crystal  space group  case  functional  remark  result  experiment
CsCl-type ruthenium monoaluminide  -  +1.6% strain along [110], no Poisson relaxation  SevenNet-l3i5 (machine-learned potential)  -  energy relative to the unstrained structure 2.968 meV/atom; uniaxial stress (tension positive) 4.282 GPa  -
Ge₃Si₅  P-4m2  -  PET-OMAD-S (machine-learned potential)  -  V/N 20.9 Å3/atom  -
TaTiCN  P4/mmm  cell parameters taken from TiHfCN  GGA-PBEsol  -  (ρλ)_ab 7.399 10⁻¹⁶ Ω m²; (ρλ)_c 7.212 10⁻¹⁶ Ω m²  -
hcp elemental magnesium  -  -  PW91  -  D(E) averaged from about 0.2 eV below to about 0.2 eV above EF 0.378 states/eV per atom; mean Fermi velocity ⟨vF⟩ 9.965 10⁵ m/s; free-carrier plasma energy averaged over all directions 7.752 eV; free-carrier plasma energy in the ab plane 7.538 eV; Drude plasma frequency for light polarized along c 8.163 eV; orientation-averaged ρλ product 9.431 10⁻¹⁶ Ω m²  -
AlInN₂  R3m  (0001)-plane biaxial strain: -1.5%  GGA-PBEsol  -  harmonic mean of the directional hole effective masses 0.342 mₑ; Hill shear modulus 75.27 GPa; VRH Young's modulus 197.6 GPa; C11 296.2 GPa; C12 117.5 GPa  -
B₂NP  P-4m2  -  GGA-PBE  -  harmonic mean of the directional hole effective masses 0.259 mₑ  -
IrMoWTa  F-43m  -  GGA-PBEsol  -  D(E) averaged from about 0.2 eV below to about 0.2 eV above EF 1.014 states/eV per atom; mean Fermi velocity ⟨vF⟩ 3.664 10⁵ m/s; Hill shear modulus 90.13 GPa; VRH Young's modulus 245.4 GPa; C11 364.8 GPa; C12 259.4 GPa  -
AgBiS₂ (silver bismuth sulphide)  R-3m  -  DFT-LDA  doubtful: the gap is so narrow that the bands may be inverted  CBM effective mass 0.26 mₑ  -
AlB2-type tantalum diboride  -  -  WC  doubtful  D(E) averaged from about 0.4 eV below to about 0.4 eV above EF 0.308 states/eV per atom  -
NiB (nickel monoboride)  Cmcm  -  GGA-PBEsol  -  λep 0.226; electronic MFP λe (T = 300 K) 11.62 nm  -
BaLiAs  P-6m2  at 1 GPa  HSE06@PBE  -  calculated E_gap 1.22 eV  -
MgO (magnesium monoxide)  Fm-3m  -3.6% biaxial strain in (111), no Poisson relaxation  GGA-PBE  -  CBM effective mass 0.35 mₑ  -
Al₂GaN₃  I4/mmm  (100)-plane biaxial strain: -2.25%  GGA-PBEsol  doubtful  CBM effective mass 0.36 mₑ  -
GaAl2P2Sb  Cm  -  r²SCAN+D3(BJ)  -  calculated E_gap 1.06 eV  -
ScGaN2  P3m1  -  B3LYP  -  calculated minimum direct energy gap 3.949 eV  -
rock-salt HfN  Fm-3m  -  DFT-LDA  -  V/N 11.1 Å3/atom  volume 11.53 Å³/atom (diffraction)
delta-TiH2  Fm-3m  at 6 GPa  GGA-PBE  -  V/N 6.9 Å3/atom  TiH2 (Fm-3m) at ambient pressure: volume 7.25 Å³/atom (diffraction)
4H-germanium  P6₃/mmc  initial symmetry P63/mmc  PET-OMAD-S (machine-learned potential)  -  Hill shear modulus 40.67 GPa; VRH Young's modulus 100.2 GPa; C11 119.0 GPa; C12 37.38 GPa; C13 29.36 GPa; C33 131.1 GPa  Ge (Fd-3m): shear modulus 52 GPa (300 K, sqrt(C44(C11-C12)/2) from single-crystal constants), Young's modulus 128 GPa
Si₂CSn  Fmm2  +2% [001] uniaxial strain  rev-vdW-DF2  -  energy relative to the unstrained structure 3.545 meV/atom; uniaxial stress (tension positive) 2.972 GPa  -
Li₃NaI₄  Pm-3m  -  HSE06@PBE  -  calculated E_gap 5.10 eV  -
IrO2  P42/mnm  -  BLYP  -  V/N 11.4 Å3/atom  volume 10.68 Å³/atom (diffraction)
Ni₂LaP₂  I4/mmm  -  PET-OMAD-S (machine-learned potential)  -  V/N 14.9 Å3/atom  volume 15.47 Å³/atom (diffraction)
zincblende cadmium(II) telluride  F-43m  at 1 GPa  SevenNet-0 (machine-learned potential)  -  V/N 35.5 Å3/atom  CdTe (F-43m) at ambient pressure: volume 34.01 Å³/atom (diffraction)
AlInP₂  P-4m2  +1.6% [110] uniaxial strain  HSE  -  calculated minimum direct energy gap 2.483 eV  Al0.5In0.5P (alloy, F-43m): smallest direct gap 2.61 eV (film, 6e+17 carriers per cm³, p-type cladding layer in laser structure, photoreflectance)